Computed values

r2SCAN predicts that a chemically disordered alloy of Ge0.744Sn0.256 (space group Fd-3m) has a volume per atom of 26 Å³ per atom.
r2SCAN+rVV10 predicts that a chemically disordered alloy of Sn0.63Hf0.37Se2 (space group P-3m1) has a volume per atom of 26 Å³ per atom.
r2SCAN predicts that ScAl3C3 (space group P63/mmc) has a volume per atom of 12 Å³ per atom. As measured, it has a volume of 11.68 Å³/atom (diffraction).
r2SCAN+U gives CaFe3O5 (space group Cmcm) a volume per atom of 11 Å³ per atom. As measured, CaFe3O5 (Cmcm) has a volume of 10.62 Å³/atom (diffraction).
r2SCAN predicts that a chemically disordered alloy of Mn0.5Co0.5B (space group Pnma) has a volume per atom of 8 Å³ per atom.
r2SCAN gives a chemically disordered alloy of CaSn0.75Rh0.25O3 (space group Pnma) a volume per atom of 12 Å³ per atom.
r2SCAN predicts that a chemically disordered alloy of Fe0.75Ni0.25Si (space group P213) has a volume per atom of 11 Å³ per atom.
r2SCAN predicts that YSc3O6 (space group P21/m) has a volume per atom of 12 Å³ per atom.